Computed values

Within DFT (PBE), GeSi2O6 (C2) (-1.5% biaxial strain in the (100) plane) is found to have a unit-cell edge length a of 8.884 angstrom, a cell parameter along the b axis of 4.924 angstrom, a length of lattice vector c of 5.502 angstrom, a mass per unit volume of 3.102 g/cm³, a ⟨dNN⟩ of 1.655 angstrom and a minimum first-shell coordination distance d_min of Si of 1.637 angstrom. GeSiO4 (P21/c, no. 14) was studied in DFT (PBEsol), where its unit-cell edge length a equals 5.119 angstrom, its cell parameter along the b axis equals 4.318 angstrom, its length of lattice vector c equals 5.118 angstrom, its mass per unit volume equals 5.291 g/cm³, its ⟨dNN⟩ equals 1.788 angstrom and its angle β between the conventional lattice vectors a and c equals 113.9 deg. Within DFT (PBE), O3-NaCrO2 (R-3m, no. 166) (at 5 GPa) is found to have a unit-cell edge length a of 2.992 angstrom, a length of lattice vector c of 15.71 angstrom, a mass per unit volume of 4.375 g/cm³, a ⟨dNN⟩ of 2.097 angstrom and a mean Cr-site bond distance (CN = 6) of 2.016 angstrom. Experimentally, NaCrO2 (α-NaFeO2 type, R-3m) at ambient pressure has a = 2.968, c = 15.94 Å. Pt2GeSi (Pmn21, no. 31) (+1% biaxial strain in the (010) plane) was studied in DFT (PBE), where its unit-cell edge length a equals 3.689 angstrom, its cell parameter along the b axis equals 5.733 angstrom, its length of lattice vector c equals 6.154 angstrom, its mass per unit volume equals 12.53 g/cm³, its ⟨dNN⟩ equals 2.479 angstrom and its minimum first-shell coordination distance d_min of Ge equals 2.517 angstrom. TiGeSi (C2/c, no. 15) was studied in DFT (PBE), where its unit-cell edge length a equals 4.934 angstrom, its cell parameter along the b axis equals 8.468 angstrom, its length of lattice vector c equals 4.996 angstrom, its mass per unit volume equals 5.429 g/cm³, its ⟨dNN⟩ equals 2.589 angstrom and its angle β between the conventional lattice vectors a and c equals 119.4 deg. Sr3Fe2O5Br2 (I4/mmm, no. 139) was studied in DFT (PBEsol), where its unit-cell edge length a equals 3.881 angstrom, its length of lattice vector c equals 25.88 angstrom, its mass per unit volume equals 5.233 g/cm³ and its ⟨dNN⟩ equals 2.284 angstrom. When it is measured, a = 3.96, c = 25.425 Å (powder XRD). Hf3TiN2 (Amm2, no. 38) (+2.4% uniaxial strain along [001]) was studied in DFT (PBEsol), where its unit-cell edge length a equals 3.162 angstrom, its cell parameter along the b axis equals 7.460 angstrom, its length of lattice vector c equals 7.394 angstrom, its mass per unit volume equals 11.64 g/cm³, its ⟨dNN⟩ equals 2.168 angstrom and its minimum first-shell coordination distance d_min of N equals 2.108 angstrom. Within DFT (PBEsol), HfZrO4 (Cmmm) (-0.8% uniaxial strain along [001]) is found to have a unit-cell edge length a of 6.846 angstrom, a cell parameter along the b axis of 6.860 angstrom, a length of lattice vector c of 3.194 angstrom, a mass per unit volume of 7.388 g/cm³, a ⟨dNN⟩ of 2.079 angstrom and a minimum first-shell coordination distance d_min of O of 2.077 angstrom.